* Ruddlesden–Popper Li2SrNb2O7 in I4/mmm, (001) in-plane biaxial strain of -3%: PBEsol V/N 11.5 Å^3/atom [experiment: unstrained Li2SrNb2O7 (I4/mmm): volume = 11.76 Å³/atom (diffraction)]
* trigonal Sr3ZrTi2O9 in P-3m1, shear strain of +0.75% between the [11-20] and [0001] directions: rigid-ion Morse (force field) E_strain 0.198 meV/atom, shear stress τ 0.661 GPa